First-principles data

Formula  Space group  Theory  Remark  Result  measured
LiHgVO4  Cmcm, No. 63  HSE  -  calculated minimum direct energy gap 3.09 eV  -
LiCuO  I4/mmm  HSE  -  calculated minimum direct energy gap 3.07 eV; density 4.19 g/cm3; signed distance to the hull of all other phases (positive above) -17 meV atom⁻¹  -
CaPtO3  Cmcm, No. 63  HSE  -  calculated minimum direct energy gap 3.21 eV  -
K2Ti(AsO4)2  P-3  HSE  -  calculated minimum direct energy gap 4.97 eV; density 3.18 g/cm3; signed distance to the hull of all other phases (positive above) 17 meV atom⁻¹  -
Ra3Y4O9  R32, No. 155  HSE  -  calculated minimum direct energy gap 4.40 eV  -
Rb2SnTe5  I4/mcm  HSE  -  calculated minimum direct energy gap 1.09 eV  -
defect chalcopyrite cadmium aluminum selenide  -  r²SCAN  -  calculated minimum direct energy gap 2.67 eV  band gap = 3.07 eV (single crystal, 85 K, transmittance and reflectance)
Rb2LiTbCl6  Fm-3m, No. 225  HSE  4f levels left out  calculated minimum direct energy gap 6.41 eV  -
Ag3NSeO3  R3c, No. 161  HSE  -  calculated minimum direct energy gap 2.23 eV; calculated band gap including spin-orbit coupling 2.03 eV; density 6.14 g/cm3; signed distance to the hull of all other phases (positive above) 334 meV atom⁻¹  -
Sc3IrO6  R-3, No. 148  HSE  -  calculated minimum direct energy gap 3.88 eV; density 6.03 g/cm3; signed distance to the hull of all other phases (positive above) 33 meV atom⁻¹  -
elemental chlorine  Cmce, No. 64  HSE  -  calculated minimum direct energy gap 4.31 eV; density 1.61 g/cm3; signed distance to the hull of all other phases (positive above) -34 meV atom⁻¹  Cl2 (solid, Cmce): density = 2.038 g/cm³ (172.17 K, solid at melting point)
InCr3Tc2Se8  R-3m, No. 166  HSE  -  calculated minimum direct energy gap 0.51 eV  -
alpha-BaZn2As2  Pnma  HSE  -  calculated minimum direct energy gap 0.82 eV; calculated band gap including spin-orbit coupling 0.75 eV; density 5.93 g/cm3; signed distance to the hull of all other phases (positive above) -106 meV atom⁻¹  BaZn2As2 (tetragonal ThCr2Si2-type (beta), I4/mmm): band gap = 0.23 eV (ceramic, four-probe dc conductivity)
Ag2S  Cmcm  HSE  -  calculated minimum direct energy gap 2.24 eV  Ag2S (monoclinic, P21/c): band gap = 1.0 eV
NaAcS2  I4_1/amd, No. 141  HSE  -  calculated minimum direct energy gap 3.75 eV; calculated band gap including spin-orbit coupling 3.59 eV; density 4.68 g/cm3; signed distance to the hull of all other phases (positive above) -35 meV atom⁻¹  -
TbCuS2  P2_1/c, No. 14  HSE  4f levels left out  calculated minimum direct energy gap 2.18 eV  -
RbBa4Sb3O  I4/mcm, No. 140  HSE  -  calculated minimum direct energy gap 1.66 eV  -
Al2VO5  Cmcm, No. 63  HSE  -  calculated minimum direct energy gap 2.27 eV; density 3.85 g/cm3; signed distance to the hull of all other phases (positive above) 27 meV atom⁻¹  -
CdTl2GePo4  I-42m, No. 121  HSE  -  calculated minimum direct energy gap 0.32 eV; calculated band gap including spin-orbit coupling 0.00 eV  -
LiNb2O5  P1  HSE  -  calculated minimum direct energy gap 1.66 eV  -
barium metaniobate  Pbam, No. 55  HSE  -  calculated minimum direct energy gap 4.73 eV; calculated band gap including spin-orbit coupling 4.14 eV; density 5.60 g/cm3; signed distance to the hull of all other phases (positive above) -52 meV atom⁻¹  BaNb2O6 (phase not stated): density = 5.44 g/cm³; BaNb2O6 (C2221): band gap = 3.84 eV (powder, diffuse reflectance), band gap = 3.77 eV (powder, diffuse reflectance)
Mg2CdO3  Immm, No. 71  HSE  -  calculated minimum direct energy gap 4.22 eV  -
4H-carborundum  -  HSE  -  calculated minimum direct energy gap 4.37 eV  SiC (cubic, F-43m): smallest direct gap = 6.0 eV (300 K)
aluminium tantalate  C2/m, No. 12  HSE  -  calculated minimum direct energy gap 6.11 eV; calculated band gap including spin-orbit coupling 5.78 eV  -